First-principles data

GGA-PBE run on YNi2B2C (I4/mmm, no. 139), at 15 GPa finished: lattice constant a = 3.460 angstrom, unit-cell parameter c = 10.16 angstrom, crystallographic density Dx = 6.547 g/cm^3, average nearest-neighbor distance ⟨dNN⟩ = 1.822 angstrom, shortest bond length from C to its first coordination sphere = 1.472 angstrom, maximum distance from C to its first-shell neighbors = 1.472 angstrom; vs experiment: YNi2B2C (I4/mmm) at ambient pressure: a = 3.529, c = 10.538 Å (300 K)
MACE-MPA-0 (machine-learned potential) run on rutile SnO2 (P4_2/mnm, no. 136), +0.8% uniaxial strain along [001] finished: lowest zone-center optical phonon frequency (negative if imaginary) = 113.5 cm⁻¹
GGA-PBE run on Al5B2P7 (Imm2, no. 44) finished: me* = 0.35 mₑ
GFN1-xTB (tight binding) run on ordered Zr0.5Ti0.5S2 (P-4m2, no. 115), at 2 GPa finished: cell volume per atom = 18.2 Å^3/atom
optB88-vdW run on W2MoReS8 (P-6m2, no. 187) finished: average DOS within approximately ±0.4 eV of the Fermi level = 0.309 states/eV per atom
r²SCAN run on InAl3P2As2 (Pmm2, no. 25), +1.6% uniaxial strain along [100] finished: me* = 0.30 mₑ
GGA-PBEsol run on AuSn4 (Ccce, no. 68), on the lattice of PtSn4 finished: average nearest-neighbor distance ⟨dNN⟩ = 2.808 angstrom, average Au-site bond length (8 nearest neighbors) = 2.832 angstrom
GGA-PBE run on Fe2Cu2InAl (P-6m2, no. 187), on the lattice of Pt2Cu2InAl finished: average nearest-neighbor distance ⟨dNN⟩ = 2.477 angstrom, average Fe-site bond length (14 nearest neighbors) = 2.849 angstrom
GGA-PBEsol run on Hf4C3N (R-3m, no. 166) finished: lattice constant a = 3.242 angstrom, unit-cell parameter c = 31.68 angstrom, crystallographic density Dx = 13.20 g/cm^3, average nearest-neighbor distance ⟨dNN⟩ = 2.268 angstrom, shortest bond length from C to its first coordination sphere = 2.245 angstrom, maximum distance from C to its first-shell neighbors = 2.327 angstrom
PET-MAD-S 1.6 (machine-learned potential) run on ZrGa (Pnma) finished: cell volume per atom = 19.4 Å^3/atom; vs experiment: ZrGa (I41/amd): volume 19.20 Å³/atom (diffraction)
PBE0@PBE run on CaF2 (Fm-3m, no. 225), +1% biaxial strain in the (001) plane finished: computed energy band gap = 10.16 eV; vs experiment: unstrained CaF2 (fluorite, Fm-3m): band gap 12.2 eV (low temperature)
GGA-PBEsol run on rutile MgF2 (P4_2/mnm, no. 136) finished: crystallographic density Dx = 3.166 g/cm^3, average nearest-neighbor distance ⟨dNN⟩ = 1.984 angstrom, lattice constant a = 4.625 angstrom, unit-cell parameter c = 3.055 angstrom, closest interatomic contact involving magnesium = 1.984 angstrom; vs experiment: density 3.177 g/cm³ (sellaite, rutile type, 291 K, X-ray diffraction), a = 4.64, c = 3.06 Å (rutile)
GGA-PBEsol run on InGaTe2 (I4/mcm), +3.6% biaxial strain in the (001) plane finished: cell volume per atom = 30.1 Å^3/atom
PET-MAD-S 1.6 (machine-learned potential) run on W2MoO9 (Cmmm, no. 65), -0.8% uniaxial strain along [001] finished: E(ε) − E(0) = 1.624 meV/atom, stress along the uniaxial loading direction (positive for tension) = -4.374 GPa
GGA-PBEsol run on SnS2 (P4_2/mnm, no. 136) finished: computed energy band gap = 0.00 eV; vs experiment: SnS2 (P-3m1): band gap 2.28 eV (single crystal, 300 K, indirect, XPS and IPES)
DFT-LDA run on Hf3Si4Ge7 (Cm, no. 8) finished: computed energy band gap = 0.00 eV
GGA-PBEsol run on CdZnW2O8 (P2, no. 3), +3% biaxial strain in the (100) plane, other dimensions held finished: computed minimum direct band gap = 2.915 eV
GFN1-xTB (tight binding) run on 2H-WSe2 finished: cell volume per atom = 18.9 Å^3/atom; vs experiment: volume 20.26 Å³/atom (diffraction)
GGA-PBE run on ordered Sn0.2Si0.8C (P3m1, no. 156) finished: me* = 0.35 mₑ
LDA+U run on InMnO3 (P6_3/mmc, no. 194), spins alternating (0001) planes (remark: doubtful: it includes the strain energy of another functional's geometry) finished: E − EFM (FM-initialized reference) = 5.13 meV per Mn atom
PET-OMat-S (machine-learned potential) run on MnZn3 (Pm-3m, no. 221) (remark: not the ground state) finished: E_form = -0.06 eV atom⁻¹
Tersoff (force field) run on hexagonal-diamond Ge (P63/mmc), at 3 GPa finished: cell volume per atom = 21.8 Å^3/atom; vs experiment: Ge (Fd-3m) at ambient pressure: volume 22.64 Å³/atom (298 K, diffraction)
GGA-PBE run on V2CP (P4/mmm, no. 123) finished: cell volume per atom = 11.5 Å^3/atom
DFT-LDA run on 4H-ZnS (P6_3mc, no. 186), -0.8% biaxial strain in the (10-10) plane finished: hole eff. mass (directional harmonic avg.) = 0.402 mₑ, E(ε) − E(0) = 1.091 meV/atom, direction-averaged in-plane stress σip (positive for tension) = -1.167 GPa; vs experiment: unstrained ZnS (phase not stated): hole mass 0.57 m_e (weighted average)
GGA-PBE run on nickeline (NiAs), -2.4% biaxial strain in the (0001) plane finished: average DOS within approximately ±0.2 eV of the Fermi level = 0.530 states/eV per atom, E(ε) − E(0) = 11.74 meV/atom, direction-averaged in-plane stress σip (positive for tension) = -5.544 GPa
GFN1-xTB (tight binding) run on SiC (R-3m, no. 166) (remark: without LO-TO splitting) finished: highest Γ-point phonon frequency = 835 cm⁻¹; vs experiment: SiC (3C (zinc blende), F-43m): highest zone-centre phonon 797.5 cm⁻¹ (292 K, FTIR reflectance)
GGA-PBE run on CsRb3Cl2Br2 (I4/mmm, no. 139) finished: lowest zone-center optical phonon frequency (negative if imaginary) = 32.01 cm⁻¹
PET-MAD-S 1.6 (machine-learned potential) run on ZrN (P6_3/mmc, no. 194), -1.5% biaxial strain in the (11-20) plane (remark: without LO-TO splitting) finished: highest Γ-point phonon frequency = 659 cm⁻¹
WC run on NbTiN2 (P4/mmm, no. 123), -2% biaxial strain in the (100) plane finished: computed energy band gap = 0.00 eV
GGA-PBEsol run on cubic perovskite KCrF3, at 8 GPa finished: net magnetization = 0.80 μ_B/atom
PET-OMat-S+D3(BJ) (machine-learned potential) run on AlSc5GaN7 (Cm, no. 8) finished: cell volume per atom = 10.6 Å^3/atom
GGA-PBE run on ScTiGa2 (Pmm2, no. 25) (remark: doubtful: it includes the strain energy of another functional's geometry) finished: E_form = -0.29 eV atom⁻¹